DFT results

ScAsSe2Te2 (space group P-6m2, No. 187); PBE+D3(BJ); mass density 5.934 g/cc; mean distance to the closest neighbouring atom 2.787 Å; length of lattice vector a 3.769 Å; c-axis length 12.12 Å; average nearest-neighbor distance at the 6-coordinate As site 2.896 Å
Al5As3Sb2 (space group Imm2), on the lattice of Ga5As3Sb2; PBE; harmonic mean of the directional hole effective masses 0.314 m₀
GaCsSeTe (space group Pmm2, No. 25), with the lattice vectors of CsScSeTe; PBE; near-Fermi-level density of states (DOS, window half-width ≈ 0.2 eV) 0.237 states/eV per atom; Fermi velocity averaged over the Fermi surface 2.465 10⁵ m/s
In2Al2NAs3 (space group Pm), +1.2% uniaxial strain along [100]; LDA; length of lattice vector a 5.478 Å; unit cell dimension b 3.786 Å; c-axis length 7.991 Å; mass density 5.234 g/cc; mean distance to the closest neighbouring atom 2.251 Å; shortest bond length from As to its first coordination sphere 2.414 Å
GeSb2S2Te2 (space group R3m, No. 160); r²SCANh; computed minimum vertical band gap 0.914 eV
Sn3As4 (space group Fd-3m, No. 227); LAK (remark: doubtful: it includes the strain energy of another functional's geometry); formation enthalpy 0.17 eV/atom
FeSi-type RuSi (space group P213, No. 198); r2SCAN; mean atomic volume 13.0 Å^3/atom
Al2GaInN4 (space group P3m1, No. 156), (0001) in-plane biaxial strain of -2%; PBE; mean atomic volume 11.8 Å^3/atom
Al6Ir (space group I4/mmm, No. 139); PBEsol; near-Fermi-level density of states (DOS, window half-width ≈ 0.2 eV) 0.341 states/eV per atom
In3AlN4 (space group P3m1); PBEsol; incompressibility 148 GPa
CdTe, (001) in-plane biaxial strain of +0.75%; Stillinger-Weber (force field); energy relative to the unstrained structure 0.557 meV per atom; mean biaxial stress (tension positive) 0.343 GPa
HfSeO, isolated sheet, biaxial strain ε∥ = +2%; PBE; frequency of the lowest Γ-point optical mode (negative values denote imaginary frequencies) 118.7 cm⁻¹
ordered MoS0.5Se1.5, isolated sheet, biaxial strain ε∥ = +2.25%; CHGNet 0.3.0 (machine-learned potential); frequency of the lowest Γ-point optical mode (negative values denote imaginary frequencies) 93.87 cm⁻¹
PtTiZr2Si4 (space group Pm, No. 6); CHGNet 0.3.0 (machine-learned potential); mean atomic volume 16.5 Å^3/atom
AlGaCO (space group P3m1, No. 156); revPBE; incompressibility 103 GPa
TaN (space group P-6m2, No. 187), with the lattice vectors of VN; PBEsol; near-Fermi-level density of states (DOS, window half-width ≈ 0.2 eV) 0.086 states/eV per atom
ordered Al0.75In0.25P (space group P-43m, No. 215), uniaxial [001] strain of -1%; B3LYP; computed minimum vertical band gap 2.957 eV
NdMnO3 (space group Pm-3m); PBEsol (remark: not the ground state); mass density 7.553 g/cc; mean distance to the closest neighbouring atom 2.051 Å; length of lattice vector a 3.788 Å; average nearest-neighbor distance at the 6-coordinate Mn site 1.894 Å
Bi3Au (space group Fm-3m, No. 225); PBEsol; mean atomic volume 26.8 Å^3/atom
ordered W0.5Mo0.5Zn6 (space group R-3m, No. 166); PBE; mean atomic volume 16.3 Å^3/atom
4H-SnS2 (space group P63mc); LDA; mean atomic volume 21.5 Å^3/atom
TiSc3N4 (space group Pm-3m, No. 221), (110) in-plane biaxial strain of -1.5%; PET-OMAD-S (machine-learned potential); energy relative to the unstrained structure 8.171 meV per atom; mean biaxial stress (tension positive) -8.305 GPa
ordered Sc0.25Al0.75N (space group P3m1, No. 156), external pressure of 16 GPa; PBEsol; static k value 9.5; vs lab value: Sc0.25Al0.75N (alloy, wurtzite, P63mc): static permittivity 22 (film, along c, 300 K, capacitance-voltage)
HfMnLa2O6 (space group P4/mmm, No. 123); MACE-MPA-0 (machine-learned potential); frequency of the lowest Γ-point optical mode (negative values denote imaginary frequencies) -118.5 cm⁻¹